crystal	space group	case	method	remark	result	expt.
Fe3Si	Pm-3n, #223	-	SevenNet-l3i5 (machine-learned potential)	-	bulk modulus B0 182 GPa	-
wurtzite ZnTe	-	uniaxially strained by -1% along [0001]	PBEsol	doubtful	tension-positive uniaxial stress -1.033 GPa	-
RhPt2Pd2Au3	P2/m, #10	-	TPSS	-	mean density of states in a window of roughly ±0.2 eV centred on EF 1.087 states/eV per atom; near-EF spin polarization -15.92 %	-
RhMoAl2	P4/mmm, #123	-	LAK	doubtful: it includes the strain energy of another functional's geometry	formation enthalpy -0.53 eV/atom	-
CoNi4Si10	I4/m, #87	ε_biax = -1% in the (001) plane	PBEsol	-	mean density of states in a window of roughly ±0.4 eV centred on EF 0.222 states/eV per atom; average of the two in-plane principal stresses (tension taken as positive) -2.339 GPa	-
ZrO2	P4_2/nmc, #137	ε_biax = +3.6% in the (001) plane	GW (G0W0 from PBE)	-	calculated Eg 4.74 eV	unstrained ZrO2 (tetragonal, P42/nmc): band gap = 5.8 eV
VNbO4	Cmmm, #65	-	LDA	doubtful: it includes the strain energy of another functional's geometry	formation enthalpy -2.83 eV/atom	-
YScInN3	P3m1	-1% uniaxial strain along [0001]	HSE06	-	calculated smallest direct gap 3.166 eV	-
GeBi2Te4	-	free-standing 2D crystal, uniaxial ΔL/L0 = +1% along the in-plane direction orthogonal to a shortest lattice vector	PBE	-	E_strain 0.458 meV per atom; uniaxial membrane stress (negative in compression) 0.708 N/m	-
GeSe	-	free-standing 2D crystal, +4.8% uniaxial strain along the shortest lattice vector	optB86b-vdW	doubtful: the k-points may have missed a band edge, or a crossing of bands	E_vac − E_VBM 4.76 eV	-
Ni3Fe	I4/mmm, #139	-	revPBE	-	mean density of states in a window of roughly ±0.2 eV centred on EF 0.962 states/eV per atom; mean carrier speed at the Fermi energy 2.444 10⁵ m/s; near-EF spin polarization -68.57 %; maximum local spin moment 2.745 μB	Fe0.25Ni0.75 (Pm-3m): ordered moment = 3.1 μB (single crystal, for Fe, 300 K, atomically ordered, neutron scattering)
ordered Ge0.5Si0.5O2	Cmmm, #65	uniaxially strained by +1% along [100]	rigid-ion Morse (force field)	-	E_strain 0.925 meV per atom; tension-positive uniaxial stress 3.287 GPa	-
rock-salt ZrN	Fm-3m	-	PW91+SOC	-	electronic DOS g(EF) 0.342 states/eV per atom; mean carrier speed at the Fermi energy 9.990 10⁵ m/s	-
InAlO3	R3m	-3% biaxial strain in the (11-20) plane	HSE06@PBE	-	calculated Eg 3.96 eV	-
ordered Zr0.5Ti0.5O2	Pmn2_1, #31	ε_biax = +1.6% in the (010) plane	rigid-ion Morse (force field)	-	E_strain 5.019 meV per atom; average of the two in-plane principal stresses (tension taken as positive) 2.555 GPa	-
BaSrTi2O6	P4/mmm	-1.5% biaxial strain in the (001) plane	PBEsol	-	relative change in the (001) interplanar spacing 1.010 %	-
Na3PS4	P-421c	at 1.5 GPa	LDA	without LO-TO splitting	maximum zone-center phonon frequency (no LO-TO splitting) 556 cm^-1	Na3PS4 (P-421c) at ambient pressure: highest zone-centre phonon = 570 cm⁻¹ (powder, 100 K, Raman)
alpha-NaS	-	uniaxially strained by -2% along [1-100]	PET-MAD-S 1.6 (machine-learned potential)	-	E_strain 1.116 meV per atom; tension-positive uniaxial stress -0.830 GPa	-
SnGeSi4	C222_1, #20	-	GLLB-SC	-	mh* (harmonic average over directions) 0.179 mₑ	-
ZrGeH2	Pmm2, #25	-	PBE	-	mean density of states in a window of roughly ±0.4 eV centred on EF 0.379 states/eV per atom	-
ZrPtS4	P2/m, #10	ε_biax = -2% in the (100) plane	LDA	-	calculated smallest direct gap 0.531 eV	-
arsenopyrite (FeAsS)	-	-4.5% biaxial strain parallel to (100), zero out-of-plane strain	PET-OMat-S (machine-learned potential)	-	E_strain 86.24 meV per atom; average of the two in-plane principal stresses (tension taken as positive) -23.38 GPa	-
FePdNi2	R3m, #160	-	PBEsol	-	mean density of states in a window of roughly ±0.2 eV centred on EF 1.206 states/eV per atom; mean carrier speed at the Fermi energy 2.649 10⁵ m/s; near-EF spin polarization -67.70 %; maximum local spin moment 2.690 μB	-
TaW3O8	Pmmm, #47	ε_biax = -2.25% in the (100) plane	PBE	-	longest W bond length in the first coordination shell 2.049 Å; relative change in the (100) interplanar spacing 2.074 %	-
ZrGe3O8	C222, #21	-	WC	-	me* 0.38 mₑ	-
ordered TiPtSi0.5Ge0.5	P-4m2, #115	under uniaxial strain of -3.6% in the [100] direction, other dimensions fixed	r²SCAN	without LO-TO splitting	maximum zone-center phonon frequency (no LO-TO splitting) 358 cm^-1	-
HgI	P6_3mc, #186	-	LDA	doubtful: it relaxed to a cell whose proportions differ from the given one's by over 8%	volume 32.5 Å³/atom	HgI (I4/mmm): volume = 35.39 Å³/atom (diffraction)
TaTi3Zn2Si2	Cmme, #67	-	PBEsol	-	mean density of states in a window of roughly ±0.4 eV centred on EF 0.645 states/eV per atom; energy relative to the Fmm2 ordering -4.241 meV per atom	-
α-W	-	-	PBEsol	-	mean carrier speed at the Fermi energy 8.094 10⁵ m/s; G_Hill 152.9 GPa; Hill-averaged Young's modulus 396.3 GPa; elastic stiffness c11 538.9 GPa; elastic stiffness c12 216.4 GPa; elastic stiffness c44 147.5 GPa	shear modulus = 150 GPa (approximate), Young's modulus = 415 GPa (293 K), C11 = 501 GPa (bcc), C12 = 204 GPa (bcc, 298 K), C44 = 151.4 GPa (bcc, single crystal, 298 K)
Ti2NbGe6	C222, #21	-	PET-OMat-S (machine-learned potential)	-	volume 16.3 Å³/atom	-
ScPb2NbO6	Pmm2, #25	-	PBE	-	calculated smallest direct gap 2.413 eV	ScPb2NbO6 (alloy, Pm-3m): band gap = 3.2 eV (optical absorption edge)
Ge3C	P2_1/m, #11	-	AM05	-	mean density of states in a window of roughly ±0.2 eV centred on EF 0.165 states/eV per atom	-